Crystal, Space group, Case, Functional, Remark, Result, measured
AgCuIn2S4, "I-4, no. 82", under an applied pressure of 4 GPa, DFT (PBEsol), -, lowest q = 0 optical phonon frequency ν_opt (minus sign if imaginary) 39.54 cm-1, -
BN, "Fmm2, no. 42", -, DFT-LDA, -, calculated energy band gap 3.26 eV, BN (phase not stated): band gap = 5.8 eV (298 K)
YTiSi, "P4/nmm, no. 129", -, vdW-DF-cx, -, cell volume per atom 20.1 Å^3/atom, -
LuCo3B2, "P6/mmm, no. 191", -, r2SCAN meta-GGA, -, room-temperature resistivity 16.1 uOhm cm, -
Nb2AgC, P63/mmc, -, r2SCAN meta-GGA, -, enthalpy of formation -0.30 eV/atom, -
CaNiGeH, "P4/nmm, no. 129", -, DFT (PBEsol), -, phonon contribution to the basal-plane electrical resistivity at 300 K 16.71 uOhm cm; 300 K lattice-scattering resistivity along c 95.18 uOhm cm; λ 0.371; conduction-electron mean free path at 300 K 7.446 nm, -
ordered BeSnP1.5As0.5, "C2, no. 5", -, r2SCAN meta-GGA, -, cell length a 12.24 angstrom; lattice constant b 5.458 angstrom; lattice parameter c 5.459 angstrom; ρ 4.299 g/cc; average distance from each atom to its closest neighbor 2.286 angstrom; cell angle beta (conventional cell) 116.3 °, -
CuPt-ordered InAs0.5Sb0.5, -, -, DFT (PBEsol), -, enthalpy of formation -0.11 eV/atom, -
Tl6WO12, "R-3, no. 148", cell parameters taken from Sc6WO12, r2SCAN meta-GGA, doubtful, mean electronic dielectric constant ε∞ 5.927; direction-averaged n(0) 2.434, -
ordered Sn0.5Si0.5O2, "C2221, no. 20", -, DFT (PBEsol), -, cell volume per atom 16.3 Å^3/atom, -
TiW5, "P-3m1, no. 164", -, r2SCAN meta-GGA, -, ρ 16.95 g/cc; average distance from each atom to its closest neighbor 2.731 angstrom; cell length a 4.471 angstrom; lattice parameter c 5.473 angstrom; mean distance between the titanium site and the 8 closest atoms 2.740 angstrom, -
Sr2GeSe3, "P-3m1, no. 164", -, PET-OMat-S (machine-learned potential), -, lowest q = 0 optical phonon frequency ν_opt (minus sign if imaginary) -33.65 cm-1, -
ordered Cd0.25Mg0.75S0.25Te0.75, "R3m, no. 160", -, r2SCAN meta-GGA, -, enthalpy of formation -1.03 eV/atom, -
In4AlGaN6, "Pm, no. 6", -, TASK, -, calculated energy band gap 1.08 eV, -
InAl2P2Sb, "P3m1, no. 156", biaxially strained by +2.4% in the (0001) plane, HSE06 hybrid DFT, -, calculated energy band gap 0.34 eV, -
In4BPSb4, "R3m, no. 160", -, r2SCAN meta-GGA, -, incompressibility 52 GPa, -
ordered GaP0.25As0.5Sb0.25, "Pmm2, no. 25", -, GFN1-xTB (tight binding), -, "Hill-averaged shear modulus GH 29.74 GPa; Hill Young's modulus EH 76.46 GPa; Poisson's ratio from the Hill-averaged bulk and shear moduli 0.286; hardness (Vickers, empirical estimate) 4.490 GPa; isotropic aggregate VP 4.508 km s⁻¹; polycrystalline transverse sound velocity 2.469 km s⁻¹", -
MnS2, "R-3m, no. 166", biaxially strained by +1.2% in the (0001) plane, r²SCAN+rVV10, -, largest on-site spin moment 3.155 μ_B; E(ε) − E(0) 2.810 meV atom⁻¹; half-trace of the in-plane stress tensor (compression negative) 1.782 GPa, "unstrained MnS2 (Pa-3): ordered moment = 5 μB (for Mn, 4.2 K)"
In4AsP2Te, Cmmm, -, DFT-LDA, -, average DOS within approximately ±0.2 eV of the Fermi level 0.443 states/eV per atom, -
La4SiSeS2, "P2/m, no. 10", -, r2SCAN meta-GGA, -, average DOS within approximately ±0.2 eV of the Fermi level 0.402 states/eV per atom, -
CaAg2SnTe4, I-42m, -, MS0, doubtful: it includes the strain energy of another functional's geometry, enthalpy of formation -0.49 eV/atom, -
ZnSnSb2, I-42d, -1% uniaxial strain along [110], HSE06 hybrid DFT, -, calculated energy band gap 0.46 eV, unstrained ZnSnSb2 (I-42d): band gap = 0.4 eV
Ag5Si, "P-62m, no. 189", -, HSE06 hybrid DFT, doubtful: it includes the strain energy of another functional's geometry, enthalpy of formation 0.15 eV/atom, -
MoRh2, "Cmcm, no. 63", -, optB88-vdW, -, cell volume per atom 14.5 Å^3/atom, -
HfCoZn, Cmcm, +0.75% uniaxial strain along [100], DFT (PBEsol), -, average DOS within approximately ±0.2 eV of the Fermi level 0.537 states/eV per atom; E(ε) − E(0) 0.406 meV atom⁻¹; tension-positive uniaxial stress 1.208 GPa, -
WMo2Pt, "Ama2, no. 40", -, PET-MAD-S 1.6 (machine-learned potential), -, lowest q = 0 optical phonon frequency ν_opt (minus sign if imaginary) 76.23 cm-1, -
ZrCu2Ge2, "Fmmm, no. 69", -, HSE06 hybrid DFT, -, calculated energy band gap 0.00 eV, -
CaCrF6, "R-3m, no. 166", cell parameters taken from SrCrF6, r2SCAN meta-GGA, "doubtful: the run may have ended in a false, metastable or unconverged electronic or spin state", lowest q = 0 optical phonon frequency ν_opt (minus sign if imaginary) -727.4 cm-1, -
Zr4P2SeS3, Pm, -, r²SCAN+D3(BJ), -, average DOS within approximately ±0.4 eV of the Fermi level 0.317 states/eV per atom; highest zone-center phonon frequency of the computed cell 390.1 cm-1; ΔE_mix vs. R-3m Zr2PS2 and R-3m Zr2PSe2 0.841 meV atom⁻¹, -
Pt2B, "Pnnm, no. 58", -, DFT (PBEsol), -, polycrystalline transverse sound velocity 1.927 km s⁻¹; elastic Debye temperature θD 276.5 K, -
Li4BaP2, "R-3m, no. 166", -, HSE06 hybrid DFT, -, calculated energy band gap 1.37 eV, -
MgRuO4, "Pnc2, no. 30", -, HSE06 hybrid DFT, doubtful: it relaxed to a cell whose proportions differ from the given one's by over 8%, enthalpy of formation -1.30 eV/atom, -